Simulation summary

α-zinc orthovanadate / PBE+U / lattice parameter a: 6.179 Å / b lattice parameter: 11.76 Å / c: 8.378 Å [observed: a = 6.114, b = 11.53, c = 8.301 Å (powder X-ray diffraction, on the paper's own axes)]
TiHf2NbO8 (space group P2), -0.75% [010] uniaxial strain / PBEsol / lattice parameter a: 5.579 Å / b lattice parameter: 5.517 Å / c: 5.778 Å / density: 6.662 g/cm³ / mean NN distance: 1.991 Å / minimum first-shell distance around O: 1.964 Å
Sc4YN5 (space group I4/mmm), -0.5% [001] uniaxial strain / PBEsol / lattice parameter a: 3.235 Å / c: 22.62 Å / density: 4.751 g/cm³ / mean NN distance: 2.206 Å / minimum first-shell distance around N: 2.184 Å / largest N–ligand distance in the first coordination shell: 2.371 Å
cubic perovskite yttrium orthoaluminate (space group Pm-3m) / PBEsol / lattice parameter a: 3.673 Å / density: 5.494 g/cm³ / mean NN distance: 1.988 Å / minimum Al–neighbor distance d_min: 1.836 Å [observed: YAlO3 (orthorhombic perovskite, Pnma): density 5.35 g/cm³]